How well do first-principles methods describe cubic SrMnO3?

### Static dielectric constant
| source | value | notes |
|---|---|---|
| r2SCAN+U, with HSE06's ε∞ | 94.4 | calculated |
| r2SCAN+U and HSE06 | 94.2 | calculated |
| measured | 110 | 5 K, dielectric measurement at 1 MHz |

### Highest zone-center phonon (calculated without LO-TO splitting)
| source | value | notes |
|---|---|---|
| r2SCAN+U | 500 cm⁻¹ | calculated |
| measured | 508 cm⁻¹ | polycrystal, 95.8% dense, 80 K, Raman |